| Compound | Space group | Case | Theory | Remark | Result | expt. |
|---|---|---|---|---|---|---|
| Pb$_2$ZrSnO$_6$ | Pmm2 | - | SevenNet-0 (machine-learned potential) | - | V/N 14.7 A^3/atom | - |
| LiAgSe | F-43m | - | HSE06 | - | computed E$_g$ (direct) 1.274 eV | - |
| Ta$_2$Al$_3$C$_4$ | P6$_3$/mmc | biaxial ε$_∥$ = -2%, (11-20) plane | r2SCAN | - | lattice parameter a 3.245 angstrom; lattice parameter c 21.07 angstrom; mass density 8.346 g/cc; mean distance to the closest neighbouring atom 2.027 angstrom; min. Ta–1NN distance 2.182 angstrom; longest Ta–X distance (X = first-shell neighbor) 2.446 angstrom | - |
| ordered CdS$_{0.75}$Se$_{0.25}$ | P3m1 | biaxial ε$_∥$ = -0.5%, (0001) plane | PET-OMat-S (machine-learned potential) | - | V/N 26.9 A^3/atom | - |
| Li$_3$In | Pm-3m | - | PBE | - | bulk modulus 23 GPa | - |
| ordered HfTa$_{0.5}$Nb$_{0.5}$C$_2$ | C2/m | biaxial ε$_∥$ = -1%, (001) plane | PBE | - | electronic density of states near the Fermi level (within about 0.2 eV) 0.292 states/eV per atom; strain energy E$_s$ 4.812 meV per atom; mean in-plane stress (negative in compression) -6.597 GPa | - |
| ZrNiSi$_2$ | Pmn2$_1$ | biaxial ε$_∥$ = -0.5%, (010) plane | PBEsol | - | lattice parameter a 3.826 angstrom; b-axis length 5.667 angstrom; lattice parameter c 5.154 angstrom; mass density 6.125 g/cc; mean distance to the closest neighbouring atom 2.437 angstrom; min. Ni–1NN distance 2.340 angstrom | - |
| ordered Hf$_{0.5}$Zr$_{0.25}$Ti$_{0.25}$Se$_2$ | I-42m | - | SevenNet-l3i5+D3(BJ) (machine-learned potential) | - | V/N 23.1 A^3/atom | - |
| CuAu-type Ga$_{0.5}$In$_{0.5}$P | - | biaxial ε$_∥$ = +1.6%, (001) plane | LDA | - | computed bandgap 0.86 eV | unstrained Ga0.5In0.5P (alloy, F-43m): band gap = 1.9 eV (295 K) |
| lutetium phosphate | P6$_4$22 | - | MACE-MPA-0 (machine-learned potential) | - | V/N 13.8 A^3/atom | LuPO4 (I41/amd): volume = 11.40 Å³/atom (diffraction) |
| ScIn$_2$GaO$_6$ | R3 | biaxial ε$_∥$ = +2.4%, (0001) plane | PBE0 | - | computed E$_g$ (direct) 4.295 eV | - |
| B2 PtMn | Pm-3m | - | PBEsol | not the ground state | electronic density of states near the Fermi level (within about 0.2 eV) 0.612 states/eV per atom; mean carrier speed at the Fermi energy 5.629 10⁵ m/s; spin polarization P close to the Fermi level -40.70 %; largest atomic spin magnetic moment 3.840 μB; total-energy difference E − E_P4/mmm 32.12 meV per atom | PtMn (ordered): ordered moment = 4.3 μB (for Mn, neutron diffraction) |